TaNO (C2/m), uniaxial ε_[001] = +1.6%, ε⊥ = 0 / DFT (PBEsol) / CBM effective mass 1.13 m_0
PtRu6CuAl8 (Pmmm) / SevenNet-l3i5 (machine-learned potential) / min. optical phonon freq. at Γ (imag. as negative) 51.76 cm⁻¹
T′-Pr2CuO4 (I4/mmm), -1% biaxial strain in the (001) plane / DFT (PBE) / N(E) within ~0.2 eV of EF 1.748 states/eV per atom / spin polarization around the Fermi energy 95.74 % / highest spin moment of any atom 1.714 Bohr magnetons / energy relative to the unstrained structure 3.528 meV/atom / average of the two in-plane principal stresses (tension taken as positive) -3.872 GPa [experiment: unstrained Pr2CuO4 (I4/mmm): ordered moment 0.45 μB (single crystal, for Cu, 20 K, single-crystal neutron diffraction)]
VNiP2S6 (C2) / rVV10 / net magnetization 0.10 μB/atom